Simulation summary

Crystal, Symmetry, System, Theory, Remark, Result, observed
Al1 Cu1 Nb1 Ni1, No. 187, -, optB88-vdW, -, electronic density of states near the Fermi level (within about 0.2 eV) 0.497 states/eV per atom, -
TiSi3O8, C2/m, -, DFT-PBEsol, -, B_0 275 GPa, -
MgCd3Hg2S6, P3m1, -0.8% uniaxial strain along [11-20], DFT-r2SCAN, -, lowest zone-center optical phonon frequency (negative if imaginary) 19.96 1/cm, -
Ba1 Ga2 H2, No. 164, -, DFT-PBEsol, doubtful, "polarization-averaged intraband plasma energy 1.544 eV; unscreened plasma energy in the basal plane 1.625 eV; bare c-axis plasma frequency ω_p,c 1.367 eV; ρ × λ (directional average) 121.8 10⁻¹⁶ Ω m²; resistivity–mean free path product in the basal plane 112.0 10⁻¹⁶ Ω m²; ρλ product along [001] 147.9 10⁻¹⁶ Ω m²", -
Br2 Cl2 In2 Sr1, No. 12, -, M08-HX, -, theoretical direct band gap 5.169 eV, -
Cu4 S6 Si1 Sn1, No. 8, -2.4% biaxial strain in the (001) plane, DFT-r2SCAN, -, theoretical electronic band gap 0.51 eV, "unstrained Cu2Sn0.5Si0.5S3 (alloy, Cc): band gap = 1.4 eV"
AlNbO4 (aluminium niobate), No. 119, +1% biaxial strain in the (001) plane, SCAN, -, mean atomic volume 11.4 Å³ per atom, -
Bi1 Cu2 O4 Y1, No. 164, 1 + 1 superlattice, DFT-r2SCAN, -, conduction-band effective mass 0.63 m₀, -
Ba3 La2 O9 Y2, No. 146, -, DFT-PBEsol, -, conduction-band effective mass 0.52 m₀, -
Cr1 Mo2 O6 V1, No. 146, -, rMS-RPBEl, -, formation energy per atom -1.58 eV/atom, -
K2 Na2 Te4 Ti1, No. 21, +1% biaxial strain in the (100) plane, DFT-HSE06, without LO-TO splitting, highest optical phonon frequency at Γ 292 1/cm, -
Ga1 Mg1 Pd1 Zr1, No. 216, -, HSEsol+SOC, -, theoretical electronic band gap 0.00 eV, -
Ba1 Bi2 Hf1, No. 166, "+2% biaxial strain in the (0001) plane, other dimensions held", DFT-PBEsol, -, lowest zone-center optical phonon frequency (negative if imaginary) 67.97 1/cm, -
Pb4CdSTe4, R-3m, +0.8% biaxial strain in the (0001) plane, DFT-HSE06, -, unit-cell edge length a 4.504 Å; c-axis lattice parameter 54.16 Å; density 7.768 g cm⁻³; average distance from each atom to its closest neighbor 3.126 Å; shortest Te–neighbor distance in the first coordination shell 3.073 Å; d_max from Te to its first coordination shell 3.256 Å, -
Al1 Cu1 Mg1, No. 63, -, PET-OMAD-S (machine-learned potential), -, mean atomic volume 16.1 Å³ per atom, -
Sc2CrAuC, P4/mmm, at 4 GPa, DFT-r2SCAN, -, unit-cell edge length a 4.519 Å; c-axis lattice parameter 3.829 Å; density 7.452 g cm⁻³; average distance from each atom to its closest neighbor 2.262 Å, -
LiLaS2, R3m, -, WC, -, theoretical electronic band gap 2.22 eV, -
S2 Se4 Ti1 Zr2, No. 156, -, DFT-HSE06, -, theoretical direct band gap 0.727 eV, -
NbPd, P4/nmm, -, DFT (LDA), -, electronic density of states near the Fermi level (within about 0.2 eV) 0.768 states/eV per atom; mean Fermi velocity ⟨v_F⟩ 3.753 10⁵ m/s, -
Mg1 Rh3 Zr2, No. 123, -, optB88-vdW, -, electronic density of states near the Fermi level (within about 0.2 eV) 0.620 states/eV per atom, -
HfSn3SSe7, P3m1, -, DFT (LDA), -, theoretical electronic band gap 0.24 eV, -
Al2 C2 La3 Y3, No. 69, -, DFT-PBEsol, doubtful: the cell and its end members may not have kept one structure, Y3AlC–La3AlC mixing energy (Pm-3m endmembers as reference) 36.53 meV per atom, -
Mg1 Pb2 S1 Se2, No. 44, -, SevenNet-l3i5 (machine-learned potential), -, B_0 53 GPa, -
VS2, R-3m, +1.6% biaxial strain in the (0001) plane, r2SCAN+D3(BJ), -, lowest zone-center optical phonon frequency (negative if imaginary) 155.7 1/cm, -
Pb3MgSe2Te2, R3m, on the lattice of Pb3CdSe2Te2, DFT-HSE06, -, lowest zone-center optical phonon frequency (negative if imaginary) 34.07 1/cm, -
Cd1 Mg1 Se5 Zn3, No. 160, -, DFT-r2SCAN, without LO-TO splitting, highest optical phonon frequency at Γ 322 1/cm, -
α-tetrafluoromethane, -, at 1 GPa, DD-r2SCANH, -, theoretical electronic band gap 17.27 eV, -
Rh1 Sb1 Se1, No. 198, -, GW (G₀W₀@r2SCAN), -, theoretical direct band gap 1.660 eV, -
Mg1 Ni1 O2, No. 47, -4.5% uniaxial strain along [001], TASK, -, magnetic moment per atom 0.00 Bohr magnetons per atom, -
In1 La1 Ni2, No. 166, -, DFT-PBEsol, -, "elastic constant C13 48.16 GPa; elastic constant C33 99.63 GPa; elastic constant C44 29.19 GPa; polarization-averaged intraband plasma energy 4.500 eV; unscreened plasma energy in the basal plane 5.078 eV; bare c-axis plasma frequency ω_p,c 3.031 eV", -
Cu2GeS3 (copper germanium sulfide), No. 44, -0.75% uniaxial strain along [010], DFT-r2SCAN, without LO-TO splitting, highest optical phonon frequency at Γ 401 1/cm, -
Co2 W1, No. 71, -, PBEsol+SOC, -, electronic density of states near the Fermi level (within about 0.2 eV) 1.296 states/eV per atom; largest on-site spin moment 0.431 μ_B; maximum absolute local orbital moment 0.048 μ_B, -